r2SCAN run on RuPdGa₂ [P4/mmm] finished: mean atomic volume = 13.9 A^3/atom
r2SCAN run on Cr₂CoRh [Pmmm] finished: mean atomic volume = 12.9 A^3/atom
r2SCAN run on aluminum selenide [Pnma] finished: mean atomic volume = 24.2 A^3/atom [observed: Al2Se3 (Cc): volume = 24.63 Å³/atom (diffraction)]
r2SCAN run on Ti₂Zn₅Ge [Pbam] finished: mean atomic volume = 14.6 A^3/atom
r2SCAN run on CsCu3TiS4 [P21/m] finished: mean atomic volume = 22.5 A^3/atom
r2SCAN run on MgHfB4 [Immm] finished: mean atomic volume = 9.8 A^3/atom
r2SCAN run on Sr₆Ag₅In [Immm] finished: mean atomic volume = 30.3 A^3/atom
r2SCAN run on AgHgPS3 [Cc] finished: mean atomic volume = 22.1 A^3/atom
r2SCAN run on Y₂Fe₃Si [P6₃/mmc] finished: mean atomic volume = 16.6 A^3/atom
r2SCAN run on Ag₂HgO₂ [P4₃2₁2] finished: mean atomic volume = 16.2 A^3/atom [observed: volume = 16.05 Å³/atom (diffraction)]
r2SCAN run on Rb₆Te₂O₉ [C2/c] finished: mean atomic volume = 20.8 A^3/atom
r2SCAN run on Ta₃Nb₄Mo₂ [C2/m] finished: mean atomic volume = 17.4 A^3/atom
r2SCAN run on SrRhIrO₆ [P312] finished: mean atomic volume = 13.9 A^3/atom
r2SCAN+U run on LaVF₅ [C2/c] finished: mean atomic volume = 16.9 A^3/atom
r2SCAN+rVV10 run on C₁₂H₁₀Na₂O₆P₂ [C2/c] finished: mean atomic volume = 10.0 A^3/atom [observed: volume = 10.45 Å³/atom (110 K, diffraction)]
r2SCAN+rVV10 run on Rb2NaInCl6 [Fm-3m] finished: mean atomic volume = 27.6 A^3/atom
r2SCAN run on ordered Zr₀.₅Ti₀.₅Si [Pmc2₁] finished: mean atomic volume = 16.3 A^3/atom
r2SCAN+rVV10 run on C₁₂H₄₂Cl₁₄N₆Pb [P1̄] finished: mean atomic volume = 11.1 A^3/atom
r2SCAN run on Ca₆AuGa₅ [Cmmm] finished: mean atomic volume = 24.1 A^3/atom
r2SCAN+U run on RbCa2PuCl8 [P2/m] finished: mean atomic volume = 31.2 A^3/atom
r2SCAN run on Hf₂Pd₃ [Cmcm] finished: mean atomic volume = 17.4 A^3/atom
r2SCAN+rVV10 run on LiGaPo₂ [I4̄2d] finished: mean atomic volume = 32.4 A^3/atom
r2SCAN run on La₃Rh₂PdIn₃ [P6̄2m] finished: mean atomic volume = 23.5 A^3/atom
r2SCAN run on Ag₇Ge [Fm3̄m] finished: mean atomic volume = 17.3 A^3/atom
r2SCAN run on Sc₃MgAl₁₂ [P4/mmm] finished: mean atomic volume = 17.1 A^3/atom
r2SCAN run on Y₆GaSe₂S₃ [C2/m] finished: mean atomic volume = 22.9 A^3/atom
r2SCAN+U+rVV10 run on Cu(BF4)2 [C2/m] finished: mean atomic volume = 11.2 A^3/atom
r2SCAN+U run on Mg₂MnHfO₆ [R3] finished: mean atomic volume = 10.4 A^3/atom
r2SCAN+rVV10 run on Cs₂OsBr₅Cl [I4mm] finished: mean atomic volume = 32.5 A^3/atom
r2SCAN+rVV10 run on BiSnSe [Cm] finished: mean atomic volume = 30.3 A^3/atom
r2SCAN run on Sc₅Ru₄Ir [P4/mmm] finished: mean atomic volume = 16.3 A^3/atom
r2SCAN+rVV10 run on C₁₄H₁₀ClNO₃S [P1̄] finished: mean atomic volume = 10.4 A^3/atom